First-principles data

r2SCAN+rVV10 gives C14H16AlNS2 (P-1) an effective electron mass at 15° to the c direction of 12 m_e and an effective mass of electrons (19° from the normal to the a–c plane) of 47 m_e.
r2SCAN+U gives Rb4NaNp3O12 (I4/mmm) a Rb 4p electron count per atom (filled states) of 5.9, a mean energy of the filled rubidium 4p states measured from the valence band edge of -8.78 eV, a Np 6d electron count per atom (filled states) of 1.7, a mean energy of the filled neptunium 6d states measured from the valence band edge of -3.04 eV, a Np 5f electron count per atom (filled states) of 3.6 and a mean energy of the filled neptunium 5f states measured from the valence band edge of -1.52 eV.
r2SCAN+rVV10 gives MnFeTe4 (C2/m) a Mn 3d electron count per atom (filled states) of 5.5, an occupied Mn 3d band center relative to the Fermi level of -3.39 eV, a Fe 3d electron count per atom (filled states) of 6.6, an occupied Fe 3d band center relative to the Fermi level of -3.05 eV, a Te 5s electron count per atom (filled states) of 1.9 and an occupied Te 5s band center relative to the Fermi level of -11.46 eV.
r2SCAN+U+rVV10 predicts that vanadyl molybdate (Cm) has an E_hull of 42 meV/atom and a crystal density of 4.18 g/cc.
DFT-r2SCAN gives Pb2Bi2O7 (Cm) an energy offset between the first and second valence bands of 0.40 eV.
DFT-r2SCAN gives Sc4RhZn2Ga (R-3m) an ε″ (interband, 3 eV) of 14 and an ε″ (interband, 5 eV) of 9.0.
DFT-r2SCAN gives C15 TiCo2 (Fd-3m) a principal component of the electric field gradient at the titanium site of 0.00 ×10²¹ V/m², a principal component of the electric field gradient at the cobalt site of -5.50 ×10²¹ V/m², an EFG asymmetry parameter η at the Co site of 0.00, an absolute value of the nuclear quadrupole coupling constant of cobalt of 55.8 MHz and a highest zero-field quadrupole resonance frequency of the Co nuclei of 12.0 MHz.
r2SCAN+U predicts that Rb2BaNp2O7 (I4/mmm) has an absolute value of the nuclear quadrupole coupling constant of barium of 11.2 MHz and a highest zero-field quadrupole resonance frequency of the Ba nuclei of 5.60 MHz.
DFT-r2SCAN gives Sc3SnS6 (R-3) a bandgap pressure coefficient αP of -47.8 meV/GPa, a calculated change in band gap per unit volumetric strain of 3.41 eV, a calculated dE_g^dir/d ln V of 3.41 eV and a hydrostatic bulk modulus of 71.3 GPa.
DFT-r2SCAN predicts that Pd3AgHg2 (Cmmm) has a principal component of the electric field gradient at the silver site of -2.00 ×10²¹ V/m² and an EFG asymmetry parameter η at the Ag site of 0.53.
r2SCAN+rVV10 gives C20H28N2O10 (P-1) a cell volume per atom of 8.4 Å3/atom.
r2SCAN+rVV10 gives Rb3LaU2Te6 (C2/m) a minimum uranium–tellurium bond distance d_min of 3.19 angstrom, a minimum lanthanum–tellurium bond distance d_min of 3.24 angstrom and a minimum rubidium–tellurium bond distance d_min of 3.62 angstrom.
DFT-r2SCAN gives FeCo6Ge3 (P21/m) an iron 3d density of states at the Fermi energy per eV per iron atom of 0.22, a cobalt 3d density of states at the Fermi energy per eV per cobalt atom of 0.43, a germanium 4s density of states at the Fermi energy per eV per germanium atom of 0.067 and a germanium 4p density of states at the Fermi energy per eV per germanium atom of 0.16.
DFT-r2SCAN gives Li4DyEr3S8 (R-3m) an effective mass of conduction electrons within the a–b plane of 0.46 m_e and an electron mass parallel to the c-axis of 0.59 m_e.
DFT-r2SCAN predicts that orthorhombic dinickel silicide has a cell volume per atom of 10.7 Å3/atom. Experiment gives it a volume of 10.92 Å³/atom (diffraction).
DFT-r2SCAN predicts that Pd9Ge2Bi (P4/mmm) has a nearest-neighbour spacing d(Pd–Pd) of 2.73 angstrom, a minimum palladium–germanium bond distance d_min of 2.74 angstrom and a minimum palladium–bismuth bond distance d_min of 2.82 angstrom.